First-principles data

HSE06 hybrid DFT run on AgLi2PSe4 (No. 121) (remark: doubtful) finished: electron band mass = 0.24 m_e
MGGAC run on C51H33Cl3O4S4 (No. 1) finished: theoretical Eg = 3.04 eV
BEEF-vdW run on K2BaPtO4 (No. 119) finished: optical reflectivity at a wavelength of 589 nm = 8.699 %, index of refraction at 589 nm = 1.637, optical constant k at λ = 589 nm = 0.467, index of refraction at 193 nm = 2.176, optical constant k at λ = 193 nm = 1.479
PBEsol+DMFT run on Cr3Al4Ga4 (No. 8) finished: theoretical Eg = 0.00 eV
r2SCAN meta-GGA run on ZrTaW (Imma) finished: formation energy from the elements = -0.07 eV per atom
HSE06 hybrid DFT run on scrutinyite-type tin dioxide (remark: doubtful: two programs disagree under PBEsol) finished: theoretical Eg = 3.20 eV; vs experimental value: SnO2 (Pbcn): band gap 3.74 eV (film, optical transmission)
HSE06 hybrid DFT run on Na3AlF6 (I4/mmm), at 10 GPa finished: volume per atom = 12.3 Å^3/atom; vs experimental value: Na3AlF6 (P21/c) at ambient pressure: volume 11.79 Å³/atom (295 K, diffraction)
GGA-PBEsol run on La6Co2Ni (P-31m) finished: formation energy from the elements = -0.07 eV per atom